At the PBE0@PBE level, zinc-blende ZnS in F-43m (+0.8% uniaxial strain along [001]) shows a calculated band gap Eg of 3.9 eV. Experiment gives unstrained ZnS (zincblende, F-43m) a band gap of 3.68 eV (300 K).
At the HSE06@PBE level, monoclinic CdHg2Te3 in C2, No. 5 (+1.5% uniaxial strain along [100]) shows a calculated band gap Eg of 1.3 eV.
According to r2SCAN, In3AlP3As in P3m1 (+1.5% uniaxial strain along [0001]) has a calculated band gap Eg of 0.9 eV.
At the PBE level, orthorhombic LiSr2Ge3 in Pnnm, No. 58 (-1% uniaxial strain along [010]) shows a calculated band gap Eg of 0.0 eV.
At the PBE0@PBE level, tetragonal HfSiO4 in P-4m2, No. 115 (at 5 GPa) shows a calculated band gap Eg of 4.8 eV. Experimentally, HfSiO4 (amorphous) at ambient pressure has a band gap of 6.0 eV.
At the GW (G₀W₀@PBE) level, cubic RuGe in F-43m, No. 216 shows a calculated band gap Eg of 0.4 eV. Experiment gives RuGe (B20 cubic, P213) a band gap of 0.15 eV (ceramic, electrical resistivity).
According to TASK, MgZnO2 in P3m1 (-1.5% biaxial strain in the (0001) plane) has a calculated band gap Eg of 3.4 eV. In experiments on Mg0.5Zn0.5O (alloy), the band gap is 4.5 eV (film, metastable solid solution).
According to LDA, orthorhombic Ge2N2O in Cmc21, No. 36 has a calculated band gap Eg of 2.5 eV.